When Na$_2$RaSiO$_4$ [#11] is calculated with r²SCAN, the formation energy is -2.62 eV/atom.

As measured, YCuSi (P63/mmc) has a volume of 18.49 Å³/atom (diffraction). When yttrium copper silicide (YCuSi) [#194] is calculated with r²SCAN, the volume is 18.6 Å³/atom.

When TaBS [R-3m] is calculated with r2SCAN+rVV10, the calculated band gap is 0.00 eV.

When α-GeTe [#160] is calculated with r2SCAN+D4, the calculated band gap of a free layer is 2.09 eV.

Experiment gives Y6FeSb2 (P-62m) a volume of 26.85 Å³/atom (diffraction). We ran GGA-PBE on Y6FeSb2 [P-62m] and found that its volume is 27.2 Å³/atom.

When the Nd-Zn-Ga compound Nd$_4$ZnGa$_3$ [#229] is calculated with r²SCAN, the volume is 25.1 Å³/atom.

When sodium thallium lutetium fluoride (NaTl$_2$LuF$_6$) [#225] is calculated with HSE, the calculated least direct gap is 5.80 eV, the density is 6.85 g/cm³ and the energy above competing phases is -5 meV/atom.

We ran HSEsol on indium aluminum selenide (InAl$_3$Se$_5$) [#155] and found that its formation energy is -0.87 eV/atom.

We ran r2SCAN0 on Al2SiO5 [Cc] and found that its net magnetic moment is 0.00 μB/atom.

When RaGa2Cl8 [I-4] is calculated with optB86b-vdW, the density is 3.29 g/cm³ and the energy above competing phases is 10 meV/atom.

As measured, FeO (Fm-3m) has an ordered moment of 4.03 μB (for Fe, for the composition Fe₀.₉₉O, at 8 K, by neutron diffraction, on a powder). When FeO [P42/m] is calculated with r2SCAN+U, the largest atomic moment is 3.34 μB, the magnetisation is 0.00 T and the lead of parallel spins over the best other order is -60 meV per magnetic atom.

When barium manganese nitride (BaMn$_2$N$_2$) [#139] is calculated with HSE, the calculated band gap is 1.48 eV.

We ran r2SCAN+U on rubidium manganese vanadium oxide (Rb$_2$MnV$_2$O$_7$) [#12] (remark: the magnetic order is undecided) and found that its largest atomic moment is 4.23 μB, its magnetisation is 0.29 T and its lead of parallel spins over the best other order is 0.0 meV per magnetic atom.

When palladium bismuth antimonide (Pd$_4$BiSb$_{12}$) [#204] (temperature: 30) is calculated with PET-MAD, anharmonic (SCPH), on a structure that the potential relaxed and DFT didn't, the lowest static frequency in the superlattice at 30 K by SCPH in a learned potential is -7 cm⁻¹, the static frequency of the softest mode that doubles the cell at 30 K by SCPH in a learned potential is -7 cm⁻¹, the static frequency of the lowest optical mode at Γ at 30 K by SCPH in a learned potential is 20 cm⁻¹, the anharmonicity σ, with zero-point motion, at 30 K by SCPH in a learned potential is 0.17, the volume at 30 K by SCPH in a learned potential is 25.68 Å³ per atom and the vibrational free energy at 30 K by SCPH in a learned potential is 18.0 meV per atom.

We ran r2SCAN+rVV10 on Ca$_5$S$_4$Br$_2$ [#164] and found that its volume is 25.2 Å³/atom.

When Cr$_3$BO$_6$ [#62] is calculated with r2SCAN+U, the net magnetic moment is 0.00 μB/atom.

When manganese cobalt phosphide (MnCoP) [#62] is calculated with GGA-PBE, the formation energy is -0.63 eV/atom.

We ran a learned potential, on a structure that the potential relaxed and DFT didn't on Ba2Sr2Os2O9 [P321] and found that its volume by a learned potential, on a structure that it relaxed and DFT didn't is 14.36 Å³ per atom, its formation energy by a learned potential, on a structure that it relaxed and DFT didn't is -2.297 eV per atom and its energy above rivals by a learned potential, on a structure that it relaxed and DFT didn't is 8 meV per atom.

Experiment gives HfSiO4 (I41/amd) a volume of 10.73 Å³/atom (diffraction). We ran HSE on scheelite-type HfSiO4 [I41/a] and found that its volume is 9.7 Å³/atom.

We ran r2SCAN+rVV10 on nickel manganese iodide (NiMnI$_2$) [#160] and found that its calculated band gap is 1.34 eV.

Experiment gives YAlO3 (P63/mmc) a volume of 12.34 Å³/atom (diffraction). We ran r²SCAN on yttrium aluminum oxide (YAlO$_3$) [#140] and found that its volume is 10.0 Å³/atom.

We ran GGA-PBE on Li2ScNiAl2 [Cmcm] and found that its density is 2.69 g/cm³, its cohesive energy is 3.48 eV/atom and its states at Fermi level is 0.60 per eV per atom.

We ran r2SCAN+U on Li2MnFeO4 [P-1] and found that its calculated least direct gap is 1.87 eV.

When N$_2$S$_6$O$_3$ [#1] is calculated with PBE+D3, the density is 2.04 g/cm³.